Computed values

1. In₂Pb (space group Fm-3m, #225): PBEsol (remark: without LO-TO splitting) highest zone-center phonon frequency 90 cm⁻¹
2. PbSi4CGe4 (space group R3m): MACE-MPA-0 (machine-learned potential) (remark: without LO-TO splitting) highest zone-center phonon frequency 426 cm⁻¹
3. TiO₂ (space group P4₂/nmc, #137): PBEsol (remark: without LO-TO splitting) highest zone-center phonon frequency 668 cm⁻¹ [experiment: TiO2 (rutile, P42/mnm): highest zone-centre phonon = 826 cm⁻¹ (single crystal, B2g mode)]
4. VN (space group P6₃mc, #186), at 8 GPa: PBE (remark: without LO-TO splitting) highest zone-center phonon frequency 667 cm⁻¹
5. HfNbTiN3 (space group P3m1): PET-OMat-S (machine-learned potential) (remark: without LO-TO splitting) highest zone-center phonon frequency 538 cm⁻¹
6. BiSbO₄ (space group Cmmm, #65): PBE (remark: without LO-TO splitting) highest zone-center phonon frequency 664 cm⁻¹ [experiment: BiSbO4 (C2/c): highest zone-centre phonon = 783 cm⁻¹ (powder, Raman)]
7. Ti2N2FBr, sheet, +1% biaxial strain in its plane: PBEsol (remark: without LO-TO splitting) highest zone-center phonon frequency 630 cm⁻¹
8. zinc-blende GaP, -2% biaxial strain in the (110) plane: PET-OMAD-S (machine-learned potential) (remark: without LO-TO splitting) highest zone-center phonon frequency 364 cm⁻¹ [experiment: unstrained GaP (F-43m): highest zone-centre phonon = 364.8 cm⁻¹ (far-infrared ellipsometry)]
9. Gd₂AuSn₄ (space group P-4m2, #115): SevenNet-0 (machine-learned potential) (remark: without LO-TO splitting) highest zone-center phonon frequency 137 cm⁻¹
10. zinc-blende CdSe (space group F-43m, #216), -1.5% biaxial strain in the (111) plane: Stillinger-Weber (force field) (remark: without LO-TO splitting) highest zone-center phonon frequency 265 cm⁻¹ [experiment: unstrained CdSe (zincblende, F-43m): zone-centre TO phonon = 169 cm⁻¹ (300 K)]
11. Mg5S2Se3 (space group I-4m2): PET-OMat-S (machine-learned potential) (remark: without LO-TO splitting) highest zone-center phonon frequency 371 cm⁻¹
12. Ba₂TiNbO₆ (space group P4/mmm, #123): MACE-MPA-0 (machine-learned potential) (remark: without LO-TO splitting) highest zone-center phonon frequency 463 cm⁻¹
13. HfVCN (space group P3m1, #156): SevenNet-l3i5 (machine-learned potential) (remark: without LO-TO splitting) highest zone-center phonon frequency 821 cm⁻¹
14. ZnMnTe2 (space group P-3m1): LDA (remark: not the ground state; without LO-TO splitting) highest zone-center phonon frequency 166 cm⁻¹
15. LaSnPt₂ (space group P4/mmm, #123): PET-MAD-S 1.6 (machine-learned potential) (remark: without LO-TO splitting) highest zone-center phonon frequency 145 cm⁻¹
16. Ba4Zr3SnO12 (space group P4/mmm), -1% biaxial strain in the (001) plane: r2SCAN (remark: without LO-TO splitting) highest zone-center phonon frequency 706 cm⁻¹